formula	symmetry	lab value	theory	result
ZnBeSe2	I-42d	-	DFT-HSE06	net spin moment 0.00 μB/atom
Cs3Co2O5	P212121	-	r²SCAN+U	largest atom-resolved magnetic moment 2.85 μ_B; saturation magnetic polarisation J_s 0.06 T; energetic preference for ferromagnetism over the lowest-lying alternative ordering -272 meV per magnetic atom
Li3Al2P3O12	P1	-	DD-r²SCANH	energy by which the lowest direct gap exceeds the band gap with the DD-r2SCANH functional 0.12 eV
Na5Pd6Pb3	Cm	-	DFT-r2SCAN	ΔH_f -0.26 eV/atom
FeVO5P	C2/c	-	r²SCAN+U	largest atom-resolved magnetic moment 3.50 μ_B
AlFeLa2O6	R-3	-	a test of r²SCAN+U's magnetic order (no splitting calculated)	HSE06 mean altermagnetic band splitting 0.000 eV
Ni3LiC	Pm-3m	-	DFT-PBE	net spin moment 0.12 μB/atom
BiNaCs2Cl6	Fm-3m	volume = 31.87 Å³/atom (298 K, diffraction)	HSEsol	volume 31.6 A^3/atom